C₁₄H₁₆N₂O (P-1) by r²SCAN+rVV10 => average volume per atom 8.6 Å³ per atom
zirconium(IV) pyrophosphate (ZrP₂O₇) (P2₁/c) by DFT-r2SCAN => average volume per atom 15.0 Å³ per atom; vs experimental value: ZrP2O7 (Pbca): volume 14.01 Å³/atom (diffraction)